compound & symmetry & system & method & remark & result & experiment \\
\hline
NaCaIn$_{3}$P$_{4}$ (sodium calcium indium phosphide) & No. 215 & - & PBE & - & incompressibility 48 GPa & - \\
ordered Cd$_{0.2}$Zn$_{0.8}$S & No. 119 & cell parameters taken from CdZn$_{4}$Se$_{5}$ & PBE & - & calculated band gap 1.15 eV & Cd0.2Zn0.8S (alloy, F-43m): band gap 3.25 eV (film, 190 nm, optical absorption) \\
ZrTaMoSi$_{6}$ (zirconium tantalum molybdenum silicide) & No. 3 & - & r2SCAN+rVV10 & doubtful: it includes the strain energy of another functional's geometry & ΔH$_{f}$ -0.47 eV/atom & - \\
Na$_{2}$PtO$_{3}$ (sodium platinum oxide) & No. 70 & (001) biaxial strain, ε$_{∥}$ = -3%, ε$_{⊥}$ = 0 & HSE06@PBE & - & calculated band gap 3.26 eV & - \\
KLaZr2O6 & Amm2 & - & vdW-DF-cx & - & hole conductivity effective mass (directional harmonic mean) 1.367 m₀ & - \\
Pd$_{2}$Ni$_{2}$GeSi$_{3}$ & No. 6 & - & PW91 & - & average DOS within approximately ±0.2 eV of the Fermi level 0.320 states/eV per atom & - \\
Be$_{5}$Fe$_{2}$Al$_{4}$ intermetallic & No. 12 & biaxially strained by +1.2% in the (001) plane & PBE & - & unit-cell parameter a 7.626 angstrom; cell parameter along the b axis 4.425 angstrom; c-axis lattice parameter 7.768 angstrom; crystallographic density D$_{x}$ 3.464 g cm⁻³; mean nearest-neighbour distance 2.324 angstrom; shortest Al nearest-neighbour distance 2.475 angstrom & - \\
NiAs-type platinum monobismuthide & - & - & PBEsol & - & second-order elastic constant C$_{33}$ 232.0 GPa; second-order elastic constant C$_{44}$ 34.82 GPa; Hill-averaged Poisson ratio 0.378; polycrystalline longitudinal sound velocity 3.361 km s⁻¹; aggregate shear-wave velocity V$_{S}$ 1.491 km s⁻¹; Debye temperature derived from elastic moduli 177.1 K & Debye temperature 157.6 K (single crystal, calorimetric, T^3 term of the low-temperature heat capacity in 0.1 T) \\
Pb$_{2}$SnTiO$_{6}$ (lead tin titanium oxide) & No. 99 & - & HSE06 & - & calculated band gap 2.93 eV & - \\
GeZr$_{2}$O$_{6}$ & No. 21 & - & rigid-ion Morse (force field) & - & V/N 23.8 Å³/atom & - \\
nitratine (sodium nitrate) & No. 167 & - & HSEsol & - & calculated band gap 4.98 eV & - \\
SnTaSeTe$_{3}$ & No. 156 & - & vdW-DF2 & - & V/N 34.0 Å³/atom & - \\
ThVB$_{4}$ (thorium vanadium boride) & No. 65 & - & SevenNet-0 (machine-learned potential) & - & wavenumber of the lowest-lying optical phonon at the Brillouin zone centre (negative if imaginary) 80.49 cm^-1 & - \\
hexagonal close-packed zirconium & - & biaxially strained by +2% in the (10$\bar{1}$0) plane & PBEsol & - & calculated band gap 0.00 eV & unstrained Zr (hexagonal, P63/mmc): band gap 0 eV (a metal, no gap) \\
InAl$_{5}$As$_{6}$ (indium aluminum arsenide) & No. 156 & - & MACE-MPA-0+D3(BJ) (machine-learned potential) & - & ΔH$_{f}$ -0.37 eV/atom & - \\
Sc3InN4 & C2/m & -1% biaxial strain in the (001) plane & PBEsol & - & V/N 11.4 Å³/atom & - \\
In3AlGaP5 & Cm & - & MACE-MPA-0 (machine-learned potential) & - & wavenumber of the lowest-lying optical phonon at the Brillouin zone centre (negative if imaginary) 62.12 cm^-1 & - \\
ZnBi2O6 & P42/mnm & - & SevenNet-l3i5 (machine-learned potential) & - & polycrystalline shear modulus in the Voigt-Reuss-Hill approximation 46.65 GPa; isotropic Young's modulus in the Voigt–Reuss–Hill (VRH) scheme 123.0 GPa; second-order elastic constant C$_{11}$ 130.8 GPa; second-order elastic constant C$_{12}$ 95.64 GPa; second-order elastic constant C$_{13}$ 87.13 GPa; second-order elastic constant C$_{33}$ 238.7 GPa & - \\
beta-manganese monoboride & - & +2% axial strain along [100] at fixed cross-section & PET-OMat-S (machine-learned potential) & - & total energy per atom referenced to zero strain 4.360 meV atom⁻¹; σ (uniaxial, tension positive) 8.186 GPa & - \\
ZrSi (zirconium monosilicide) & No. 194 & - & PBE & doubtful: it includes the strain energy of another functional's geometry & relative energy E$_{rel}$ (reference: Pnma structure) 685.8 meV atom⁻¹ & - \\
anatase hafnium oxide & - & - & PW91 & - & V/N 14.3 Å³/atom & HfO2 (P21/c): volume 11.53 Å³/atom (diffraction) \\
Cd$_{2}$AsCl & No. 156 & under 4.5 GPa pressure & PBEsol & - & change in cell volume -15.22 % & - \\
BaGe (barium monogermanide) & No. 63 & - & LDA & - & incompressibility 36 GPa & - \\
Mg$_{2}$ZnO$_{3}$ (magnesium zinc oxide) & No. 164 & under uniaxial strain of -3.6% in the [0001] direction & RPBE+D4 & without LO-TO splitting & ω$_{max}$(Γ) 621 cm^-1 & - \\
Mn$_{2}$CoNiP$_{2}$ (manganese cobalt nickel phosphide) & No. 31 & biaxially strained by +1.5% in the (001) plane & PBEsol & - & magnetization M 0.86 μB/atom & - \\
MgS2 & R-3m & +1.5% shear strain between [0001] and [1-100] & HSE06@PBE & - & calculated smallest direct gap 2.163 eV & - \\
AlNbO$_{4}$ (aluminum niobate) & No. 65 & - & LDA (VWN) & - & hole conductivity effective mass (directional harmonic mean) 1.572 m₀ & - \\
PdNi$_{3}$ intermetallic & No. 225 & - & PBEsol & without LO-TO splitting & ω$_{max}$(Γ) 244 cm^-1 & - \\
TiTaVSi$_{6}$ (titanium tantalum vanadium silicide) & No. 3 & under uniaxial strain of +3% in the [010] direction & PET-MAD-S 1.6 (machine-learned potential) & - & V/N 13.8 Å³/atom & - \\
NaBiS$_{2}$ (sodium bismuth sulfide) & No. 166 & - & vdW-DF-cx & - & V/N 24.2 Å³/atom & - \\
NaCl-type tin monosulfide & - & - & AM05 & - & V/N 24.3 Å³/atom & volume 24.39 Å³/atom (diffraction) \\
GeSb2Te4 & R3m & - & rev-vdW-DF2 & - & crystallographic density D$_{x}$ 6.292 g cm⁻³; mean nearest-neighbour distance 2.994 angstrom; unit-cell parameter a 4.283 angstrom; c-axis lattice parameter 41.20 angstrom; average Sb-site bond length (6 nearest neighbors) 3.103 angstrom & GeSb2Te4 (stable, layered, R-3m): density 6.467 g/cm³ (calculated from lattice parameters) \\